DFT results

compound, space group, system, lab value, theory, remark, result
trigonal CdHgSSe, P3m1, -, -, PW91, -, volume 28.8 Å³ per atom
AgBiO2, P4mm, at 4.5 GPa, -, PBE+D3(BJ), -, volume 14.2 Å³ per atom
hexagonal silica, P6222, biaxially strained by +3% in the (10-10) plane, unstrained SiO2 (P42/mnm): highest zone-centre phonon = 966.2 cm⁻¹ (Raman), MACE-MPA-0 (machine-learned potential), without LO-TO splitting, highest optical phonon frequency at Γ 1141 1/cm
HfZr2TiO8, P-4m2, -, -, PBE, -, calculated lowest direct bandgap 2.298 eV
vanadium tin sulfide (VSnS4), -, "nanosheet, with the lattice vectors of VSnSe4", -, PBEsol, doubtful, spin polarization P close to the Fermi level 63.00 %; maximum spin magnetic moment on a single atom 0.724 Bohr magnetons
tetragonal cesium gold fluoride (Cs2AuF4), I4/mmm, -, -, PET-MAD-S 1.6 (machine-learned potential), without LO-TO splitting, highest optical phonon frequency at Γ 401 1/cm
monoclinic cesium dihydrogen arsenate, P21/m, +1% uniaxial strain parallel to [100], -, mBJ, -, electron effective mass m* 0.84 mₑ
tetragonal yttrium erbium vanadium oxide (YErV2O8), I-4, biaxially strained by -1.5% in the (001) plane, -, PBEsol, -, maximum spin magnetic moment on a single atom 2.873 Bohr magnetons; ΔE vs. the undeformed cell 4.950 meV/atom; half-trace of the in-plane stress tensor (compression negative) -4.418 GPa
cubic rubidium tantalum niobium oxide (Rb2TaNbO6), Fm-3m, -, -, MACE-MPA-0 (machine-learned potential), -, lowest Γ-point phonon frequency excluding acoustic modes (imaginary reported as negative) -199.7 1/cm
C16 Zr2Ni, I4/mcm, +1.5% biaxial strain in the (100) plane, unstrained Zr2Ni (I4/mcm): volume = 18.47 Å³/atom (diffraction), r2SCAN, -, volume 18.5 Å³ per atom
tetragonal intermetallic Co4FePt3, I4/mmm, -, -, AM05, -, D(EF) 1.155 states/eV per atom; maximum spin magnetic moment on a single atom 2.921 Bohr magnetons
monoclinic lanthanum yttrium oxide, C2/m, biaxially strained by -3% in the (001) plane, -, PBEsol, -, electron effective mass m* 1.28 mₑ
tetragonal MgGeO2, P4/nmm, -, -, rev-vdW-DF2, -, ΔHf -1.81 eV/atom
Sn6Ge3Si, R3m, +0.8% biaxial strain in the (0001) plane, -, GFN1-xTB (tight binding), -, volume 29.7 Å³ per atom
rhombohedral Ni3In2PBr, R3m, biaxially strained by -2% in the (0001) plane, -, PET-OMat-S (machine-learned potential), -, volume 16.8 Å³ per atom
rhombohedral zirconium molybdenum nitride (ZrMoN2), R-3m, -, -, MACE-MPA-0 (machine-learned potential), -, lowest Γ-point phonon frequency excluding acoustic modes (imaginary reported as negative) -128.4 1/cm